Computed values

| Crystal | Space group | System | Functional | Remark | Result | observed |
|---|---|---|---|---|---|---|
| LaYNi2Au | Amm2 | superlattice, 3/3 stacking | PET-OMat-S (machine-learned potential) | - | E_f -0.58 eV atom⁻¹ | - |
| Au | P6/mmm | - | DFT (PBEsol) | - | average volume per atom 18.6 A^3/atom | Au (Fm-3m): volume 16.96 Å³/atom (diffraction) |
| GeS2 | P42/nmc | - | r2SCAN+D3(BJ) | - | median optical excitation energy 6.327 eV | - |
| VSe2 | P-3m1 | - | DFT-LDA | - | DOS within ~0.4 eV of E_F 0.689 states/eV per atom; largest atomic spin magnetic moment 0.000 μ_B; degree of spin polarisation around E_F 0.73 % | - |
| Hf3Zr3Pt4Ni2 | P-1 | 2 + 2 superlattice | SevenNet-l3i5 (machine-learned potential) | - | average volume per atom 18.3 A^3/atom | - |
| Pt5Sn | Cmmm | - | r2SCAN+SOC | doubtful: it includes the strain energy of another functional's geometry | E_f -0.20 eV atom⁻¹ | - |
| CsRbH2Te2 | P21/m | 2 + 2 superlattice | DFT-LDA | doubtful: it includes the strain energy of another functional's geometry | E_f -0.61 eV atom⁻¹ | - |
| SrIr2B2 | Fddd | - | DFT (r2SCAN) | - | DOS within ~0.4 eV of E_F 0.175 states/eV per atom | - |
| PbZnSeTe | - | 2D sheet, bilayer, one layer rotated by 180°, Se directly above Zn | PET-OMAD-S+D3(BJ) (machine-learned potential) | - | bilayer E_bind per unit area 0.457 J/m^2 | - |
| PdPt2NiSiGe | P3m1 | superlattice, 3/3 stacking | DFT (PBEsol) | - | DOS within ~0.4 eV of E_F 0.334 states/eV per atom | - |
| ZnSnGePBi | P1 | - | DFT (r2SCAN) | - | E_f 0.11 eV atom⁻¹ | - |
| NbMoC2 | P63/mmc | - | DFT (PBEsol) | - | DOS within ~0.4 eV of E_F 0.749 states/eV per atom | - |
| AgCu3Au3In | P-6m2 | 1 + 1 superlattice | DFT (PBEsol) | doubtful: the k-mesh, or the interpolation on it, may be too coarse | DOS within ~0.4 eV of E_F 0.265 states/eV per atom | - |
| Ti2W2Co2CuAg | Pm | superlattice, 1/1 stacking | DFT (PBEsol) | - | DOS within ~0.4 eV of E_F 0.825 states/eV per atom; highest phonon frequency at q = 0 for the cell used in the calculation 317.9 cm-1 | - |
| ordered Ga0.5Al0.5Se0.5S0.5 | - | 2D sheet, bilayer, one layer rotated by 180°, Se directly above S | r2SCAN+D3(BJ) | doubtful | electron affinity 3.32 eV | - |
| beta-NiGa | - | - | mBEEF | - | DOS within ~0.4 eV of E_F 0.437 states/eV per atom | - |
| 3R-AgScO2 | - | - | hybrid DFT (HSE06) | - | average electron effective mass 0.60 m0 | - |
| Cr2TiSe4 | C2/m | - | hybrid DFT (HSE06) | - | magnetization M 1.14 μB/atom | - |
| ordered HfNbCSe0.5S0.5 | P-6m2 | superlattice, 1/1 stacking | hybrid DFT (HSE06) | - | DOS within ~0.4 eV of E_F 0.283 states/eV per atom | - |
| ordered Mg0.75Zn0.25Se0.5S0.5 | Cmm2 | superlattice, 1/1 stacking | PBEsol+D3 | - | average volume per atom 22.8 A^3/atom | - |
| HfTiWAl2Ga | Cm | superlattice, 1/1 stacking | PET-OMat-S (machine-learned potential) | - | modulus of rigidity (Hill average) 80.08 GPa; Young's modulus E in the Hill approximation 202.0 GPa; highest phonon frequency at q = 0 for the cell used in the calculation 467.3 cm-1; Poisson's ratio (Hill) 0.261; v_L (polycrystal) 5.323 km/s; transverse wave speed c_T in a polycrystalline solid 3.027 km/s | - |
| ordered Ta0.5Nb0.5V2 | F-43m | - | OFR2 | - | E_f -0.08 eV atom⁻¹ | - |
| Sc4Hf2TlIn | P4/mmm | 3 + 3 superlattice | HISS | - | calculated E_gap 0.00 eV | - |
| Cd4MgHgSe4Te2 | Pmm2 | 1 + 1 superlattice | hybrid DFT (HSE06) | - | average electron effective mass 0.11 m0 | - |